Computed values

Compound & Symmetry & Theory & Remark & Result & lab value \\
\hline
sodium protactinium tungsten oxide NaPa₂WO₈ & No. 65 & HSE06 & - & largest sphere-integrated W moment magnitude 0.40 μ_B & - \\
KHg₂SeBr₈ & No. 2 & r2SCAN+rVV10 & - & magnitude of the spin contribution to the selenium magnetic moment in the presence of SOC 0.38 μ_B & - \\
rhenium cobalt boride Re₂Co₂₁B₆ & No. 225 & r2SCAN & - & density of states at the Fermi level with spin-orbit coupling 0.94 per eV per atom & - \\
BaTeSe3 & Pnma & r2SCAN+rVV10 & - & centroid of the occupied Se 4p PDOS (E_VBM = 0) -1.79 eV & - \\
CuScS2 & C2/m & HSE06 & - & computed smallest valence-to-conduction band separation at the same k-point 1.98 eV; computed band gap with SOC 1.97 eV & CuScS2 (P3m1): smallest direct gap 2.3 eV (optical absorption), band gap 1.8 eV (optical absorption) \\
KAc2TaO6 & C2/m & r2SCAN & - & principal component of the electric field gradient at the potassium site 1.81 ×10²¹ V/m²; EFG asymmetry parameter η at the K site 0.58; magnitude of e²qQ/h at the K site 2.65 MHz; highest K NQR frequency 1.40 MHz; principal component of the electric field gradient at the tantalum site 23.0 ×10²¹ V/m²; EFG asymmetry parameter η at the Ta site 0.06 & - \\
tantalum gallium arsenide TaGaAs & No. 129 & r2SCAN & metallic, and in good metals electrons carry most of the heat & κ_el at 300 K from the Wiedemann–Franz relation 31 W/mK; K/μ 1.71; longitudinal speed of sound 5.06 km s⁻¹; S-wave velocity V_S 2.90 km s⁻¹; mean sound velocity v_m 3.22 km s⁻¹; T_Debye 374 K; amorphous limit of the lattice thermal conductivity 0.92 W/mK & - \\
intermetallic Sr₂Ni₅Ga₄ & No. 69 & r2SCAN & - & lightness in the CIE L*a*b* color space 77; a* (CIELAB colour) 3; CIE 1976 b* coordinate 11; CIELAB chroma 12 & - \\